According to GGA-PBE, cubic HfPbO3 (Pm-3m) (Pmmm initial structure) has a calculated VBM–CBM gap of 2.37 eV. As measured, HfPbO3 (perovskite, Pbam) has a band gap of 3.4 eV (optical measurement). At the r2SCAN+D3(BJ) level, Bi8S9 (R-3m) shows a calculated VBM–CBM gap of 0.00 eV. According to HSE06@PBE, calcite-type NaNO3 has a calculated VBM–CBM gap of 5.20 eV. At the r²SCAN level, Ni2Pt2SiGe3 (Pm) ((010) plane strained biaxially by +1.5%) shows a calculated VBM–CBM gap of 0.00 eV.